Simulation summary

| Formula | Space group | Functional | Result | measured |
|---|---|---|---|---|
| lonsdaleite (C) | P63/mmc | DFT-r2SCAN | polycrystalline shear modulus in the Voigt-Reuss-Hill approximation 554.0 GPa; polycrystalline Young's modulus (Hill) 1179 GPa; C11 1244 GPa; C12 94.36 GPa; C13 7.34 GPa; C33 1352 GPa | C (diamond, Fd-3m): shear modulus = 532.6 GPa (single crystal, GHz-ultrasonic interferometry), Young's modulus = 1100 GPa (approximate value) |
| B5P3As2 | Imm2 | GFN1-xTB (tight binding) | polycrystalline shear modulus in the Voigt-Reuss-Hill approximation 133.0 GPa; polycrystalline Young's modulus (Hill) 312.3 GPa; Poisson's ratio (Voigt–Reuss–Hill average) 0.174; empirical Vickers hardness estimate 20.08 GPa | - |
| trigonal ordered In0.5Ga0.5Se | #164 | PET-OMat-S+D3(BJ) (machine-learned potential) | polycrystalline shear modulus in the Voigt-Reuss-Hill approximation 15.59 GPa; polycrystalline Young's modulus (Hill) 39.80 GPa; C11 72.03 GPa; C12 24.16 GPa; C13 11.76 GPa; C33 41.38 GPa | - |
| tetragonal CsYCdN2 | #115 | DFT-r2SCAN | polycrystalline shear modulus in the Voigt-Reuss-Hill approximation 15.66 GPa; polycrystalline Young's modulus (Hill) 41.86 GPa; C11 97.20 GPa; C12 51.21 GPa; C13 11.87 GPa; C33 63.78 GPa | - |
| orthorhombic ZrPtGe2 | #31 | PET-MAD-S 1.6 (machine-learned potential) | polycrystalline shear modulus in the Voigt-Reuss-Hill approximation 33.22 GPa; polycrystalline Young's modulus (Hill) 90.60 GPa; Poisson's ratio (Voigt–Reuss–Hill average) 0.364; longitudinal sound velocity v_l (polycrystalline) 3.947 km s⁻¹; polycrystalline shear wave velocity 1.826 km s⁻¹; elastic Debye temperature θ_D 233.8 K | - |
| ScCu2InO4 | P-3m1 | DFT (LDA) | polycrystalline shear modulus in the Voigt-Reuss-Hill approximation 43.19 GPa; polycrystalline Young's modulus (Hill) 118.5 GPa; C11 210.5 GPa; C12 82.80 GPa; C13 122.1 GPa | - |
| Y2BiSb | P4/mmm | DFT-r2SCAN | polycrystalline shear modulus in the Voigt-Reuss-Hill approximation 38.41 GPa; polycrystalline Young's modulus (Hill) 95.24 GPa; YBi–YSb mixing energy (Fm-3m endmembers as reference) 3.935 meV atom⁻¹; Poisson's ratio (Voigt–Reuss–Hill average) 0.240; longitudinal sound velocity v_l (polycrystalline) 4.041 km s⁻¹; polycrystalline shear wave velocity 2.364 km s⁻¹ | - |
| In3Al2P5 | Imm2 | GFN1-xTB (tight binding) | polycrystalline shear modulus in the Voigt-Reuss-Hill approximation 29.99 GPa; polycrystalline Young's modulus (Hill) 78.53 GPa; max. Γ phonon freq. (computed cell) 400.4 cm^-1; Poisson's ratio (Voigt–Reuss–Hill average) 0.309; empirical Vickers hardness estimate 4.528 GPa; longitudinal sound velocity v_l (polycrystalline) 5.343 km s⁻¹ | - |